Q: What does LAK give for a substitutional bismuth impurity at the tellurium site (BiTe) (site 2 of 4) in monoclinic MoSTe (space group Pm, no. 6) (doped with 12.5% bismuth)?
A: The mean density of states in a window of roughly ±0.4 eV centred on E_F is 0.339 states/eV per atom.

Task: estimate the PBEsol result for orthorhombic yttrium scandium nitride (Y2Sc3N5) (space group Immm, no. 71) (remark: without LO-TO splitting).
Answer: highest phonon wavenumber at q = 0 (without LO–TO splitting) 613 cm⁻¹

Task: estimate the AM05 result for orthorhombic copper tin germanide (Cu6SnGe) (space group Pmm2, no. 25).
Answer: theoretical energy gap 0.0 eV

Q: What does HSE06 give for the (10-10) surface of wurtzite CdTe (space group P63mc) (16.2 Å film)?
A: The conduction band minimum below the vacuum level is 3.9 eV.
Experimentally, CdTe (F-43m) has an electron affinity of 4.5 eV (300 K).

Q: What does r2SCAN give for the (0 0 1) facet of monoclinic Cu-Al compound Cu3Al2 (space group C2/m, no. 12) (film thickness 5.2 Å)?
A: The mean density of states in a window of roughly ±0.2 eV centred on E_F is 0.322 states/eV per atom.

Q: What does HSE06@PBE give for the (100) surface of CsAuBr3 perovskite (space group I4/mmm) (15.9 Å film)?
A: The conduction band minimum below the vacuum level is 5.0 eV.

Task: estimate the PBEsol result for a neutral antimony vacancy defect (VSb) (site 2 of 3) in tetragonal lanthanum manganese antimonide (La2MnSb4) (space group P-4m2, no. 115) (relative to the pure elements, supercell of 28 atoms).
Answer: ΔE_f 1.5 eV

Q: What does HSEsol give for a substitutional lead impurity at the bismuth site (PbBi) in rhombohedral lithium bismuth sulfide (Li3BiS3) (space group R3c, no. 161) (doped with 12.5% lead)?
A: The theoretical maximum bandgap in the neighbourhood of the Fermi energy is 2.297 eV, the theoretical ε(lowest unoccupied) − ε(highest occupied) is 0.648 eV and the largest atomic spin magnetic moment is 0.185 μB.

Q: What does vdW-DF give for a 2D sheet of monoclinic titanium tin sulfide (TiSnS4) (space group P2/m, no. 10) (number of layers: 2)?
A: The cleavage energy E_cl is 0.3 J/m2.

Task: estimate the PBEsol result for cubic Cd4Te3S (space group P-43m, no. 215).
Answer: mass density 5.726 g cm⁻³, avg. NN distance r_NN 2.651 Å, lattice parameter a 6.306 Å and mean interatomic distance between tellurium and its 4 nearest neighbouring atoms 2.789 Å

Task: estimate the HSE06@PBE result for the (11-20) surface of CuPt-ordered Ga2PAs (space group R3m) (4.0 Å film).
Answer: conduction band minimum below the vacuum level 3.4 eV

Task: estimate the PBEsol+D3(BJ) result for the (1 1 0) facet of orthorhombic tridymite (SiO2) (space group C2221, no. 20) (film thickness 4.4 Å).
Answer: conduction band minimum below the vacuum level 2.8 eV
Experimentally, SiO2 (amorphous) has an electron affinity of 0.9 eV (300 K, approximate).

Q: What does PBE give for the (1 1 0) facet of tetragonal CoPdGeSi (space group P4mm, no. 99) (film thickness 9.3 Å)?
A: The avg. NN distance r_NN is 2.373 Å, the slab thickness between the outermost nuclei is 7.228 Å and the shortest interatomic contact is 2.246 Å.

Task: estimate the PBE result for hexagonal titanium molybdenum nitride (TiMoN2) (space group P-6m2, no. 187).
Answer: mean density of states in a window of roughly ±0.2 eV centred on E_F 0.341 states/eV per atom and ⟨v_F⟩ 2.088 10⁵ m/s

Q: What does PBE give for the (001) surface of NaLuO2 (space group I41/amd) (10.1 Å film)?
A: The surface energy σ is 0.8 J/m2.

Task: estimate the PBE result for the (1 1 0) facet of tetragonal lutetium titanium nitride (LuTiN2) (space group P4/mmm, no. 123) (film thickness 8.9 Å).
Answer: WF 2.2 eV

Q: What does SevenNet-0 (machine-learned potential) give for orthorhombic beryllium zinc oxide (Be3ZnO4) (space group Amm2, no. 38)?
A: The formation energy from the elements is -2.4 eV atom⁻¹.

Q: What does EAM (force field) give for monoclinic Ti-W-Al compound TiWAl6 (space group C2/m, no. 12) (remark: doubtful: it relaxed to a cell whose proportions differ from the given one's by over 8%; without LO-TO splitting)?
A: The highest phonon wavenumber at q = 0 (without LO–TO splitting) is 288 cm⁻¹.

Q: What does optB88-vdW give for rhombohedral Cd-Ag compound CdAg (space group R-3m, no. 166)?
A: The mean density of states in a window of roughly ±0.4 eV centred on E_F is 0.261 states/eV per atom.

Task: estimate the PET-OMAD-S (machine-learned potential) result for rhombohedral Sc-Y compound Sc2Y (space group R-3m, no. 166).
Answer: formation energy from the elements 0.0 eV atom⁻¹

Task: estimate the EAM (force field) result for orthorhombic Mg-Ag compound Mg2Ag5 (space group Immm, no. 71) (remark: doubtful: it relaxed to a cell whose proportions differ from the given one's by over 8%).
Answer: bulk elastic modulus 66 GPa

Task: estimate the HSEsol result for the (0 1 0) facet of monoclinic Sc2GeHfO7 (space group Cm, no. 8) (film thickness 13.2 Å).
Answer: theoretical energy gap 5.5 eV

Task: estimate the PBEsol result for TaNbP2 (space group Pc).
Answer: cell volume per atom 15 A^3/atom

Q: What does LDA give for a slab model of the (001) surface of hafnium zirconium oxide (HfZrO4) (~8 Å thick ({101} of the parent tetragonal lattice), outermost O replaced by S)?
A: The conduction band minimum below the vacuum level is 5.1 eV.

Q: What does PBEsol give for wurtzite GaN (space group P63mc, no. 186)?
A: The cell volume per atom is 11 A^3/atom.
Measurements on it find a volume of 11.52 Å³/atom (diffraction).

Q: What does HSE06@PBE give for the (1 0 0) facet of tetragonal hafnium zirconium sulfide (HfZrS4) (space group I-4m2, no. 119) (film thickness 7.6 Å)?
A: The valence band maximum below the vacuum level is 6.3 eV.

Q: What does LDA give for a neutral titanium vacancy defect (VTi) in hexagonal titanium molybdenum selenide (TiMoSe4) (space group P-6m2, no. 187) (calculated in a cell of 24 atoms) (remark: doubtful)?
A: The mean density of states in a window of roughly ±0.4 eV centred on E_F is 0.271 states/eV per atom.

Q: What does LDA give for a 2D sheet of monoclinic Zr2SSe2Te (space group Pm, no. 6) (number of layers: 2) (remark: doubtful)?
A: The WF is 5.3 eV.

Q: What does LDA give for the (1 0 0) facet of monoclinic Pd-Cu compound Pd5Cu2 (space group C2/m, no. 12) (film thickness 5.5 Å)?
A: The mean density of states in a window of roughly ±0.2 eV centred on E_F is 1.319 states/eV per atom.

Task: estimate the r2SCAN result for ZrMoTi6S16 (space group Immm).
Answer: formation energy from the elements -1.3 eV atom⁻¹

Q: What does r2SCAN+rVV10 give for the (0 1 0) facet of monoclinic tantalum vanadium oxide (TaVO5) (space group P21/m, no. 11) (film thickness 5.6 Å)?
A: The valence band maximum below the vacuum level is 7.2 eV.

Task: estimate the LDA+U result for trigonal tin titanium oxide (SnTiO4) (space group P312, no. 149) (remark: doubtful: it relaxed to a cell whose proportions differ from the given one's by over 8%).
Answer: cell volume per atom 22 A^3/atom